Computed values

compound  symmetry  case  method  remark  result  experiment
ZnHgWO4  Cc  -  MACE-MPA-0+D3(BJ) (machine-learned potential)  -  aggregate shear-wave velocity V_S 1.815 km s⁻¹; elastic Debye temperature θ_D 241.2 K  -
CsGeIO6  P312  -  PBEsol+D3(BJ)  doubtful  hole eff. mass (directional harmonic avg.) 2.354 m_0  -
AsGe4Sb3Sr2  Cm  in the unit cell of Sr2Sn4Sb3As  DFT (PBEsol)  -  average nearest-neighbor distance 2.887 angstrom; average first-shell bond length around the Ge site 3.021 angstrom  -
Se2SnTe2Zn2  P2  at 6 GPa  r2SCAN meta-GGA  without LO-TO splitting  highest phonon wavenumber at q = 0 (without LO–TO splitting) 236 cm-1  -
Al3VZr2  R-3m  under uniaxial strain of -1.2% in the [0001] direction  MS2  -  net magnetization 0.23 μB/atom  -
MoRu2Ti3  Cmmm  -  DFT-LDA  doubtful: it includes the strain energy of another functional's geometry  enthalpy of formation -0.53 eV per atom  -
Cl6Cu2Zr  R-3  -  HSE06+D3  -  softest optical mode frequency at q = 0 (negative if unstable) 49.48 cm-1  -
Zr3Ti3Ge2P  P-62m  -  PET-OMat-S (machine-learned potential)  -  enthalpy of formation -0.93 eV per atom  -
Cl3Si  R-3  at 2 GPa  DFT-LDA  without LO-TO splitting  highest phonon wavenumber at q = 0 (without LO–TO splitting) 638 cm-1  -
Nb3In  Pm-3n  +0.5% biaxial strain in the (110) plane  r2SCAN meta-GGA  -  calculated band gap 0.00 eV  unstrained Nb3In (Pm-3n): band gap = 0 eV (a metal, no gap)
MgScNO  P4/mmm  -  DFT (PBEsol)  doubtful: two programs disagree under PBEsol  low-frequency dielectric constant 38.1  -
antiperovskite IK3O  -  -  HSE06 hybrid DFT  -  calculated minimum direct band gap 2.252 eV  -
BaGa2O4  P6322  -  HSE06+BSE  -  refractive index at λ = 589 nm from the Bethe–Salpeter equation 1.868  -
YPtAuAg  I-4m2  +0.5% uniaxial strain along [001]  MS-PBEl  -  volume 18.5 Å³/atom  -
AgCoSe2  I-42d  -  HSEsol  -  density of states within about 0.2 eV of the Fermi energy 0.368 states/eV per atom; spin polarization near the Fermi level -34.77 %; highest spin magnetic moment among all atomic sites 2.565 Bohr magnetons  -
Ag4La  I4/mmm  -  mBEEF  -  volume 22.0 Å³/atom  -
Ga3InSe2Te2  R3m  +1% (0001) biaxial strain  rVV10  -  softest optical mode frequency at q = 0 (negative if unstable) 19.99 cm-1  -
BaSb2O6 (barium antimonate)  Pbam  -  r2SCAN meta-GGA  -  enthalpy of formation -1.99 eV per atom  -
Mo2NiRu  Pmmm  -  r2SCAN meta-GGA  -  enthalpy of formation 0.05 eV per atom  -
trigonal barium disilicide  -  -  PET-OMAD-S (machine-learned potential)  -  G_H 33.72 GPa; VRH Young's modulus 83.19 GPa; elastic tensor component C11 106.2 GPa; elastic tensor component C12 36.08 GPa; elastic tensor component C13 32.99 GPa; elastic tensor component C33 65.35 GPa  -
C2NbTa  P-6m2  -  HISS  without LO-TO splitting  highest phonon wavenumber at q = 0 (without LO–TO splitting) 711 cm-1  -
Co5In  P-62m  -  SevenNet-0 (machine-learned potential)  without LO-TO splitting  highest phonon wavenumber at q = 0 (without LO–TO splitting) 261 cm-1  -
CuSbTe  Pnma  -  PET-OMAD-S (machine-learned potential)  -  softest optical mode frequency at q = 0 (negative if unstable) 26.34 cm-1; average lattice thermal conductivity at 300 K 4.881 W/(m·K); direction-averaged lattice contribution to the thermal conductivity at 300 K with every element isotopically pure 4.930 W/(m·K)  -
GeSe  P3m1  on the lattice of GeS  rVV10  -  average nearest-neighbor distance 2.565 angstrom; average of the 3 shortest interatomic distances from the Se site 2.565 angstrom  -